Computed values

Calculations on Th₂Tc₃Al (Cmcm, orthorhombic) with r2SCAN yield a mean atomic volume of 19.5 A^3/atom.

Calculations on TlCrSe₂ (P3̄m1, trigonal) with r2SCAN+rVV10 yield a heat of formation of -0.72 eV atom⁻¹.

Calculations on Ca₂ZnGa₂Si (P6̄m2, hexagonal) with PBEsol with the coupling to phonons yield a Sommerfeld constant γ of 5.76 mJ/(mol K²).

With r2SCAN, we obtain for AcNbO₄ (I4₁/a, tetragonal) a heat of formation of -3.42 eV atom⁻¹.

Calculations on WMoAs2Se2 (Amm2) with r2SCAN yield a net magnetization of 0.00 μB per atom.

Calculations on NaIOF₂ (Cmc2₁, orthorhombic) with r2SCAN yield a mean atomic volume of 17.9 A^3/atom.

With r2SCAN, of the electrons alone, at long wavelengths, we obtain for HfSeS (P3m1) a birefringence Δn of 0.928 and a refractive index n of 2.938.

With HSE06, we obtain for KAu₃S₂ (P3̄m1, trigonal) a heat of formation of -0.50 eV atom⁻¹.

With PBEsol, harmonic, we obtain for PaAu₂Al₂ (I4/mmm, tetragonal) (element: Au) a lowest Γ-point optical phonon frequency (PBEsol, negative if imaginary) of 51 cm-1, a PBEsol maximum zone-center phonon frequency without the nonanalytic term of 321 cm-1, a lowest phonon frequency at cell-doubling q-points (PBEsol, negative if imaginary) of 42 cm-1, a most negative imaginary-mode wavenumber calculated with the PBEsol functional (0 if none) of 0 cm-1, an upper edge of the PBEsol phonon spectrum of 341 cm-1 and an average phonon frequency (PBEsol) of 162 cm-1.

Calculations on Sr₅Mg₆Hg₄P₁₀ (C2/m, monoclinic) with r2SCAN yield a largest principal effective mass of holes of 1.67 m_0, an energy separation to the next band at the valence band maximum of 0.21 eV, a minimum interband spacing to the next-higher band over near-edge electron states of 0.37 eV, a smallest energy separation to the next band among states near the valence band maximum of 0.13 eV, an energy of the lowest opposite-spin conduction state above the conduction band minimum of 0.00 eV and a depth of the highest opposite-spin valence state below the valence band maximum of 0.00 eV.

Calculations on CsCl-type AuCd with r2SCAN yield a width of the spectral range with hyperbolic behavior of 0.00 eV, a C* (CIE L*C*h) of 4, a L* of 92, a color coordinate a* of -3, a b* of -2 and a smallest principal plasma frequency ħω_p of 9.14 eV.

Calculations on Ga₂GeO₅ (C2/c, monoclinic) with HSE06 yield a calculated direct band gap of 4.01 eV.

Calculations on LiBH₄ (P4₂/nmc, tetragonal) with r2SCAN yield a mean atomic volume of 7.7 A^3/atom.

With HSE06, we obtain for La₃GaO₆ (Cmc2₁, orthorhombic) (remark: without LO-TO splitting) a highest Γ-point phonon frequency of 650 cm-1.

Calculations on Cs2PbGeBr6 (P-3m1) with r2SCAN+rVV10 yield a calculated density of 4.65 g/cc and an E_coh of 3.09 eV atom⁻¹.

With r2SCAN+D4, we obtain for HgC₄F₆ (P1̄, triclinic) a calculated density of 3.92 g/cc and an energy above the convex hull of competing phases of 524 meV atom⁻¹.

Calculations on TlTaSe₂ (P6₃/mmc, hexagonal) with PBEsol yield a heat of formation of -0.68 eV atom⁻¹.

Calculations on BaAl₂Si₂O₈ (R3̄, rhombohedral) with r2SCAN yield a mean atomic volume of 12.1 A^3/atom. When BaAl2Si2O8 (P21/c) is measured, the volume is 14.35 Å³/atom (diffraction).

Calculations on rocksalt CaTe with a calculation of effective masses (r2SCAN on HSE06's structure, without spin-orbit coupling) yield a smallest principal effective mass of holes of 0.61 m_0, a largest principal effective mass of holes of 0.61 m_0, a hole density-of-states effective mass of 1.16 m_0, an energy separation to the next band at the valence band maximum of 0.00 eV and a smallest energy separation to the next band among states near the valence band maximum of 0.00 eV.

With HSE06, we obtain for Li₄TeO₅ (P1̄, triclinic) a mean atomic volume of 9.1 A^3/atom. As measured, Li4TeO5 (P-1) has a volume of 9.12 Å³/atom (diffraction).

Calculations on triclinic BiNbO₄ with r2SCAN yield a shear elastic modulus of 49 GPa and a Young modulus of 123 GPa.

With HSE06, we obtain for Dion–Jacobson layered perovskite CsLaNb₂O₇ a calculated direct band gap of 3.38 eV, a calculated density of 5.48 g/cc and an energy above the convex hull of competing phases of 13 meV atom⁻¹.

Calculations on Sr₂Si₅N₈ (Pmn2₁, orthorhombic) with r2SCAN yield a heat of formation of -1.39 eV atom⁻¹.

With r2SCAN, we obtain for NaBa(CO3)F (P-6m2) a mean atomic volume of 14.3 A^3/atom.

With r2SCAN+rVV10 with independent particles and HSE06's gap, we obtain for SiBr₂Cl₄ (C2, monoclinic) an IPA optical dielectric constant of 3.86, a spread of the absorption onset energy E_onset between polarisations of 4.55 eV and a photovoltaic efficiency limit for an absorber thickness of 500 nm of 21.4 %.

With r2SCAN, we obtain for YBO2Se (Cmc21) a heat of formation of -2.71 eV atom⁻¹.

Calculations on NH₄In₂Br₃ (P2, monoclinic) with the Bethe-Salpeter equation (on r2SCAN's bands) yield a lowest singlet exciton binding energy from the Bethe–Salpeter equation of 0.337 eV, an energy of the first bright exciton relative to the lowest singlet exciton of 0.000 meV, a total oscillator strength of the lowest bright exciton of 0.65 per nm³, a first bright exciton's oscillator strength in its most strongly absorbed polarisation of 1.9 per nm³ and an exciton singlet–triplet splitting of 161.8 meV.

Calculations on Li₂ThI₆ (P3̄1m, trigonal) with r2SCAN+rVV10 yield a calculated density of 5.08 g/cc, an energy above the convex hull of competing phases of 38 meV atom⁻¹ and an E_coh of 3.39 eV atom⁻¹.

Calculations on Li6PbSi2 (P-3m1) with PBEsol yield a heat of formation of -0.22 eV atom⁻¹.

Calculations on NaGeCl3 (R3c) with r2SCAN+rVV10 yield a net magnetization of 0.00 μB per atom.

With r2SCAN, we obtain for CuBe4As3 (Ibca) a net magnetization of 0.00 μB per atom.

Calculations on Cr4NbN5 (P-6m2) with r2SCAN, averaged at 300 K yield an average hole effective mass of 0.55 m_0.